r²SCAN run on KYHgSn (space group F-43m, No. 216) finished: V/N = 29.1 Å³ per atom
r2SCAN+U run on La2MgFeO6 (space group P2_1/c, No. 14) finished: formation enthalpy = -2.99 eV per atom
r2SCANh run on Mg2CdZn2S5 (space group I-4m2, No. 119) finished: V/N = 21.9 Å³ per atom
r2SCAN+U run on LiFePO5 (space group C2/m, No. 12) finished: formation enthalpy = -2.03 eV per atom
r²SCAN run on MgTcGe4 (space group I4/mcm, No. 140) finished: V/N = 17.4 Å³ per atom
PBE run on Li5Mn2Ir7Ga6 (space group P-4m2, No. 115) finished: formation enthalpy = -0.41 eV per atom
r²SCAN run on Gd2MgPd2 (space group P4/mbm, No. 127) finished: density ρ = 8.07 g/cc, energy above the convex hull of competing phases = 4 meV/atom, cohesive energy (E_coh) = 4.31 eV per atom, density of states at the Fermi energy = 0.67 per eV per atom
r²SCAN run on ZnNiO2 (space group I4_1/amd, No. 141) finished: shear elastic modulus = 87 GPa, Young's modulus = 229 GPa
r²SCAN run on CaIr2P2 (space group I4/mmm, No. 139) finished: V/N = 15.6 Å³ per atom [lab value: CaIr2P2 (P3221): volume = 17.74 Å³/atom (diffraction)]
r²SCAN run on TlPbBiF6 (space group P3) finished: density ρ = 8.40 g/cc, energy above the convex hull of competing phases = 6 meV/atom, cohesive energy (E_coh) = 3.83 eV per atom
r²SCAN run on PtGe2 (space group Fm-3m) finished: density ρ = 10.40 g/cc, energy above the convex hull of competing phases = 66 meV/atom, cohesive energy (E_coh) = 4.75 eV per atom, density of states at the Fermi energy = 0.37 per eV per atom
r2SCAN+rVV10 run on Tl3Ti3I14 (space group P-1, No. 2) finished: calculated band gap E_g = 0.53 eV
r2SCAN+rVV10 run on La2GeI2 (space group P-4m2, No. 115) finished: net spin moment = 0.00 Bohr magnetons per atom
HSEsol run on K2SnTe5 (space group I4/mcm, No. 140) finished: formation enthalpy = -0.60 eV per atom
rev-vdW-DF2 run on N2S3O5 (space group Cm, No. 8) finished: formation enthalpy = -0.51 eV per atom
r²SCAN run on BaSrLuTaO6 (space group I-4, No. 82), (001) slab, against: Si finished: ionization potential (same functional as the slab calculation) = 4.90 eV, electron affinity calculated with the slab's functional = 0.73 eV
PBE run on rhombohedral lanthanum gallium oxide finished: V/N = 12.2 Å³ per atom [lab value: volume = 11.91 Å³/atom (diffraction)]
r²SCAN run on CsRuSe2 (space group Fddd, No. 70) finished: net spin moment = 0.00 Bohr magnetons per atom
HSE06 run on Cs3PrS3 (space group C2/m) (remark: 4f levels left out) finished: calculated band gap E_g = 3.21 eV
r2SCAN+rVV10 run on LuRhI (space group P-3m1) finished: formation enthalpy = -1.08 eV per atom
vdW-DF-cx run on Sm(OH)F2·H2O (space group Cm, No. 8) (remark: 4f levels left out) finished: calculated band gap E_g = 6.00 eV
r²SCAN run on Li5In (space group C2/m, No. 12) finished: net spin moment = 0.00 Bohr magnetons per atom
r²SCAN run on KNaSO4 (space group P-3m1, No. 164) finished: net spin moment = 0.00 Bohr magnetons per atom
vdW-DF-cx run on Bi2OSe2 (space group P4/nmm, No. 129) finished: net spin moment = 0.00 Bohr magnetons per atom
r²SCAN run on Na3NiO3 (space group Cc, No. 9) finished: V/N = 13.5 Å³ per atom
r²SCAN run on K2AuBi (space group Cmcm, No. 63) finished: net Bader charge of gold = -0.71 e
r²SCAN run on K2CuO2 (space group Immm, No. 71) finished: maximum local moment m_max = 0.59 Bohr magnetons, saturation magnetic polarisation J_s = 0.00 T, magnetic energy difference ΔE = E_other − E_FM (lowest-energy other order) = -9 meV per magnetic atom
r²SCAN run on LaCo3Ni2 (space group Cmmm) finished: formation enthalpy = -0.05 eV per atom
r²SCAN run on TiP2 (titanium diphosphide) (space group Pnma, No. 62), without spin polarization finished: incompressibility = 137 GPa
r2SCAN+D4 run on (P4S3)(NH3) (space group P2_1/m, No. 11) finished: density ρ = 1.91 g/cc, energy above the convex hull of competing phases = 29 meV/atom
r²SCAN run on Fe2O(BO3) (space group Pnma) finished: maximum local moment m_max = 3.63 Bohr magnetons, saturation magnetic polarisation J_s = 0.00 T, magnitude of the spin polarisation of the Fermi-level density of states = 0.0 %, magnetic energy difference ΔE = E_other − E_FM (lowest-energy other order) = -108 meV per magnetic atom
PBEsol run on FePO4 (iron(III) phosphate) (space group C222, No. 21), compare: structure finished: volume V from the PBE functional revised for solids (PBEsol) = 25.13 Å³ per atom, PBEsol formation energy = -1.834 eV per atom, PBEsol max. site moment = 3.56 Bohr magnetons [lab value: FePO4 (P3121): volume = 13.66 Å³/atom (293 K, diffraction); FePO4 (phase not stated): formation enthalpy = -299.6 kcal/mol (298 K)]